With LDA, we obtain for AgAuNiSn [P3m1] (at a pressure of 5 GPa) a cell volume per atom of 16 Å3/atom.
With r²SCAN, we obtain for AgSe [I4/m] (uniaxially strained by +2.4% along [001]) a cell volume per atom of 25 Å3/atom.
With EAM (force field), we obtain for NiPd2 [C2/m] (at a pressure of 16 GPa) a cell volume per atom of 13 Å3/atom.
With MACE-MPA-0 (machine-learned potential), we obtain for CoNiSi [Pnma] (at a pressure of 20 GPa) a cell volume per atom of 10 Å3/atom.
With r²SCAN+rVV10, we obtain for Ni2O3 [R-3m] (at a pressure of 4.5 GPa) a cell volume per atom of 9 Å3/atom.
Calculations on MgAl2SnO6 [P-3m1] with LDA (remark: doubtful: it relaxed to a cell whose proportions differ from the given one's by over 8%) yield a cell volume per atom of 11 Å3/atom.
Calculations on TiMoS2Se2 [P3m1] with r²SCAN+D3(BJ) yield a cell volume per atom of 20 Å3/atom.
Calculations on ordered SrNi2Mg1.5Zn1.5 [Cmmm] with PBEsol yield a cell volume per atom of 18 Å3/atom.
Calculations on L10 VRh (uniaxially strained by -1% along [100]) with PET-OMat-S (machine-learned potential) yield a cell volume per atom of 14 Å3/atom. In the lab, unstrained VRh (P4/mmm) shows a volume of 13.58 Å³/atom (diffraction).
With r²SCAN+D3(BJ), we obtain for ordered Zr0.5Ti0.5SeS [P2/m] (-0.75% equibiaxial strain in (100)) a cell volume per atom of 22 Å3/atom.
With r²SCAN, we obtain for K2NiF4-type Ca2GeO4 (-0.75% equibiaxial strain in (100)) a cell volume per atom of 12 Å3/atom. In experiments on unstrained Ca2GeO4 (Pnma), the volume is 14.46 Å³/atom (295 K, diffraction).
With PBEsol, we obtain for TlC4O2F2 [P-1] a cell volume per atom of 14 Å3/atom. In experiments on TlC4O2F2 (P-1), the volume is 13.59 Å³/atom (293 K, diffraction).